How well do first-principles methods describe C6H11ClNO2Rh (P-1)?

Volume
- lab: 11.19 Å³/atom (180 K, diffraction)
- calculated, r2SCAN+rVV10: 10.42 Å³/atom